Computed values

[GGA-PBEsol] cubic SrPb3 in Pm-3m, No. 221, (111) in-plane biaxial strain of +2%: calculated E_gap = 0.00 eV [measured: unstrained SrPb3 (Pm-3m): band gap = 0 eV (a metal, no gap)]
[PBE+D3] Bi2Te3 (dibismuth tritelluride), two-dimensional structure: calculated E_gap = 1.02 eV
[MACE-MPA-0 (machine-learned potential)] cubic ordered Zn0.5Cd0.5Rh2O4 in F-43m, No. 216 (remark: without LO-TO splitting): ω_max(Γ) = 584 cm^-1
[GGA-PBEsol] CrMnV2O7 in C2: lattice constant a = 6.162 Å, lattice constant b = 8.503 Å, c-axis length = 5.011 Å, ρ = 4.147 g/cm^3, average nearest-neighbor distance ⟨dNN⟩ = 1.798 Å, β (conventional cell) = 101.9 deg
[LDA] tetragonal Ba2ZrSnO6 in P4/mmm, No. 123, (001) in-plane biaxial strain of +1.2%: conduction-band effective mass = 0.31 m_0
[GGA-PBE] hexagonal Pd2Na in P63/mmc, No. 194, (0001) in-plane biaxial strain of +1.2%: density of states within about 0.4 eV of the Fermi energy = 0.649 states/eV per atom, strain energy = 2.426 meV/atom, average of the two in-plane principal stresses (tension taken as positive) = 1.885 GPa
[GGA-PBE] NbSnSe2Te2, two-dimensional structure, under an in-plane biaxial strain of +1.2%: average nearest-neighbor distance ⟨dNN⟩ = 2.699 Å, height difference Δz between the highest and lowest atoms = 3.233 Å, min. Se–1NN distance = 2.486 Å, d_max from Se to its first coordination shell = 2.571 Å
[GGA-PBEsol] trigonal ordered Sn0.5Si0.5O2 in P-3m1, No. 164: conduction-band effective mass = 0.45 m_0